## TaPt$_2$(010) surface [Cmcm]
r2SCAN results
work function: 4.98 eV

## TiVB$_2$ [Amm2]
r2SCAN results
density: 5.14 g/cm³
energy above competing phases: 17 meV/atom
cohesive energy: 6.33 eV/atom
states at Fermi level: 0.47 per eV per atom

## Zn$_2$PtO$_4$ [P4$_1$22], temperature: 300
r2SCAN results
lattice thermal conductivity along c at 300 K by the Boltzmann equation in r2SCAN: 20.81 W/(m K)

## Cs$_2$Te$_2$(100) surface [Pbam]
r2SCAN+rVV10 results
surface energy: 0.21 J/m²

## CsCoMn$_2$O$_6$ [P$\bar{3}$1m]
r2SCAN+U results
energy of formation: -1.81 eV per atom

## Bi$_2$O$_2$ICl(001) surface [Pmma]
r2SCAN+rVV10 results
surface energy: 0.11 J/m²

## GdLu$_3$O$_6$ [Pm]
r2SCAN results
remark: without scattering by spins
lattice thermal conductivity along a at 300 K by the Boltzmann equation in r2SCAN: 4.42 W/(m K)
lattice thermal conductivity along b at 300 K by the Boltzmann equation in r2SCAN: 6.19 W/(m K)
lattice thermal conductivity along c at 300 K by the Boltzmann equation in r2SCAN: 4.41 W/(m K)
mean lattice thermal conductivity with one isotope of each element at 300 K by the Boltzmann equation in r2SCAN: 5.02 W/(m K)
lattice thermal conductivity in its best direction at 300 K by the Boltzmann equation in r2SCAN: 6.19 W/(m K)

## ZnSiN2 [I-42d]
r2SCAN results
net moment: 0.00 μB per atom

## BeSnTe2 [I-42d]
HSE06+D3 results
energy of formation: -0.15 eV per atom

## SrPb$_2$Ge$_2$O$_7$ [R$\bar{3}$c]
r2SCAN results
bulk modulus: 43 GPa

## CaLa$_4$Pb$_2$GeBi [C2/m]
r2SCAN results
energy of formation: -0.93 eV per atom

## Lu$_7$BiMo$_4$O$_{24}$(013) surface [P1]
r2SCAN+U results
surface energy: 0.85 J/m²

## Cd$_2$In$_6$Sn$_2$AsP$_9$ [P1]
r2SCAN+rVV10 results
lattice thermal conductivity along a at 300 K by the Boltzmann equation in r2SCAN: 20.49 W/(m K)
lattice thermal conductivity along b at 300 K by the Boltzmann equation in r2SCAN: 19.85 W/(m K)
lattice thermal conductivity along c at 300 K by the Boltzmann equation in r2SCAN: 19.25 W/(m K)
free path beyond which half of the heat is carried at 300 K by the Boltzmann equation in r2SCAN: 426.5 nm
mean lattice thermal conductivity with one isotope of each element at 300 K by the Boltzmann equation in r2SCAN: 20.43 W/(m K)
share of the heat-carrying phonons' scattering that is by four-phonon collisions at 300 K by the Boltzmann equation in r2SCAN: 18.7 %

## Li₂SrSiTe₄ [Pnma, No. 62]
r2SCAN+rVV10 results
density: 3.97 g/cm³
energy above competing phases: 64 meV/atom
cohesive energy: 3.43 eV/atom

## tetragonal yttrium dicarbide
r2SCAN results
volume: 13.9 Å³ per atom
expt.: volume 13.95 Å³/atom (diffraction)

## Sc$_3$AlO$_6$ [R$\bar{3}$]
r2SCAN results
calculated band gap: 4.98 eV

## ScTi4C4O [P42/m]
r2SCAN results
net moment: 0.00 μB per atom

## eskolaite (chromium(III) oxide), wavelength: 193
HSE06 with independent particles, at long wavelengths results
long-wave refractive index by independent particles on HSE06's bands: 2.19
long-wave birefringence by independent particles on HSE06's bands: 0.019
expt.: refractive index 2.5 (eskolaite, approximate value)

## TlBa$_2$F$_7$ [P2$_1$/c]
r2SCAN+rVV10 results
volume: 16.1 Å³ per atom

## iodyl fluoride [Pca2$_1$]
HSE06 results
calculated band gap: 4.59 eV

## Nb$_9$Bi(001) surface [P4/mmm]
r2SCAN results
work function: 4.54 eV

## FeAl(BO$_3$)$_2$ [R$\bar{3}$], temperature: 300
Boltzmann equation in r2SCAN+U results
mean width of the phonons, as a share of their frequency, at 300 K by the Boltzmann equation in r2SCAN+U: 0.79 %
share of the lattice thermal conductivity that is tunnelling between modes at 300 K by the Boltzmann equation in r2SCAN+U: 1.44 %

## Sb$_2$SiO$_5$ [Cmc2$_1$]
r2SCANh results
static permittivity: 18.4

## RbSrBi [P4/nmm], temperature: 300
Boltzmann equation in PET-MAD, on a structure that the potential relaxed and DFT didn't results
share of the lattice thermal conductivity that is tunnelling between modes at 300 K by the Boltzmann equation in a learned potential: 6.46 %
share of the heat-carrying phonons' scattering that is by four-phonon collisions at 300 K by the Boltzmann equation in a learned potential: 12.7 %
free path beyond which half of the heat is carried at 300 K by the Boltzmann equation in a learned potential: 6.1 nm
lattice thermal conductivity along a at 300 K by the Boltzmann equation in a learned potential: 0.89 W/(m K)
lattice thermal conductivity along b at 300 K by the Boltzmann equation in a learned potential: 0.89 W/(m K)
lattice thermal conductivity along c at 300 K by the Boltzmann equation in a learned potential: 0.49 W/(m K)